With r²SCAN, we obtain for Sm2Pt3Ga5 in Ibam, #72 a volume of 18.6 Å³ per atom. With r²SCAN, we obtain for Cu2CdSnTeS3 in Cm, #8 a volume of 23.2 Å³ per atom. Calculations on Ta6W5Fe in Immm, #71 with r²SCAN yield a volume of 16.4 Å³ per atom. Calculations on V5Cr in Cmmm, #65 with r2SCAN+rVV10 yield a volume of 12.9 Å³ per atom. Calculations on Pd6Ag3Te in P2_1/m, #11 with r²SCAN yield a volume of 16.4 Å³ per atom. With r²SCAN, we obtain for LaPdSn in P-62m, #189 a volume of 24.0 Å³ per atom. With r²SCAN, we obtain for K3SmO3 in Imma a volume of 20.9 Å³ per atom. With r²SCAN, we obtain for SrCu4Si3 in P4/mmm a volume of 15.9 Å³ per atom. Calculations on ZrTa2C2 in R-3m, #166 with r²SCAN yield a volume of 13.5 Å³ per atom. Calculations on Cu2InAlTe4 in I-4, #82 with HSE06+D3 yield a volume of 27.6 Å³ per atom. With r²SCAN, we obtain for ThAl2 in P6/mmm, #191 a volume of 23.4 Å³ per atom. Measurements on ThAl2 (P6/mmm) find a volume of 23.13 Å³/atom (diffraction). Calculations on CdBe2Se3 in Cc, #9 with HSE yield a volume of 20.4 Å³ per atom. Calculations on NaAuSe2 in P2_1/c, #14 with r²SCAN yield a volume of 24.2 Å³ per atom. As measured, it has a volume of 23.74 Å³/atom (diffraction). With r²SCAN, we obtain for zirconium diarsenide (ZrAs2) in Pnma, #62 a volume of 19.2 Å³ per atom. Measurements on it find a volume of 18.87 Å³/atom (diffraction). Calculations on D022 VAl3 in I4/mmm with r²SCAN yield a volume of 14.4 Å³ per atom. With GGA-PBEsol, we obtain for ZrNbN in P4/nmm a volume of 14.1 Å³ per atom. Calculations on Ba2LuSbO6 in Fm-3m with r2SCANh yield a volume of 14.5 Å³ per atom. Calculations on NaCuZrSe3 in Pnma, #62 with r²SCAN yield a volume of 22.5 Å³ per atom. Calculations on In3AlN4 in Cm with r2SCANh yield a volume of 14.1 Å³ per atom. With r2SCAN+rVV10, we obtain for Ag6(TeO6)(O2) in R-3, #148 a volume of 13.4 Å³ per atom. Calculations on Mg3Pd4Au in Pmmm, #47 with r²SCAN yield a volume of 15.8 Å³ per atom. With r²SCAN, we obtain for Sc2TaC2 in P3m1, #156 a volume of 14.6 Å³ per atom. Calculations on Ba3Lu4O9 in R3, #146 with r²SCAN yield a volume of 16.3 Å³ per atom. Experiment gives it a volume of 16.24 Å³/atom (diffraction). Calculations on MgInGaTe4 in I-4, #82 with r²SCAN yield a volume of 34.1 Å³ per atom. With r²SCAN, we obtain for CaAlSiO4F in C2/c a volume of 10.8 Å³ per atom. In experiments on CaAlSiO4F (C2/c), the volume is 10.76 Å³/atom (diffraction). With r²SCAN, we obtain for Cu3InTe4 in P-4m2, #115 a volume of 27.5 Å³ per atom. With r2SCAN+U, we obtain for Cu6FeO8 in Fm-3m, #225 a volume of 12.4 Å³ per atom. Calculations on Zr3N2 in R-3c, #167 with vdW-DF-cx yield a volume of 14.2 Å³ per atom. Calculations on AgCr3O8 in C2/m with r2SCAN+U+rVV10 yield a volume of 12.9 Å³ per atom. With r²SCAN, we obtain for melilite-type Na2LiBe2F7 a volume of 11.3 Å³ per atom. Experimentally, Na2LiBe2F7 (P-421m) has a volume of 11.63 Å³/atom (diffraction). With r2SCANh, we obtain for LBO (LBO) a volume of 8.8 Å³ per atom. In the lab, LiB3O5 (Pna21) shows a volume of 9.09 Å³/atom (98 K, diffraction). Calculations on Mg3MnS4 in P-43m, #215 with r²SCAN yield a volume of 22.5 Å³ per atom.